At the PBE+D3(BJ) level, zinc-blende AlAs in F-43m shows a theoretical smallest direct gap of 2.012 eV. As measured, it has a smallest direct gap of 3.13 eV. At the PBEsol level, B2 ScRu in Pm-3m (-1% biaxial strain in the (001) plane) shows a resistivity times mean free path, ρλ (in the basal plane) of 6.176 10⁻¹⁶ Ω m², a resistivity times mean free path, ρλ (along c) of 6.314 10⁻¹⁶ Ω m², an energy relative to the unstrained cell of 2.643 meV/atom and a mean in-plane stress, positive in tension of -2.801 GPa. At the PBEsol level, body-centered cubic Ta shows a volume of 17.7 Å³ per atom. When it is measured, the volume is 18.06 Å³/atom (diffraction). At the PBEsol level, trigonal Be2MgP2 in P-3m1 shows a volume of 14.1 Å³ per atom.